First-principles data

rVV10 run on 2H-WS2 (P6_3/mmc), +1.2% [11-20]/[1-100] shear strain finished: calculated smallest valence-to-conduction band gap at the same k-point = 1.700 eV; vs experiment: WS2 (P63/mmc): smallest direct gap 1.97 eV (roughly, as the A exciton's energy, at an unstated temperature, by spectroscopic ellipsometry, on exfoliated multilayer flakes)
DD-RSH-CAM run on C4H4Cl2 (P-1) finished: calculated smallest valence-to-conduction band gap at the same k-point = 5.672 eV
HSE12s run on TlNa2Bi intermetallic (Pmmn) finished: calculated smallest valence-to-conduction band gap at the same k-point = 0.618 eV
SCAN0 run on Pb3MgS4 (lead magnesium sulfide) (P4/mmm), +3% biaxial strain in (001), no Poisson relaxation finished: calculated smallest valence-to-conduction band gap at the same k-point = 1.863 eV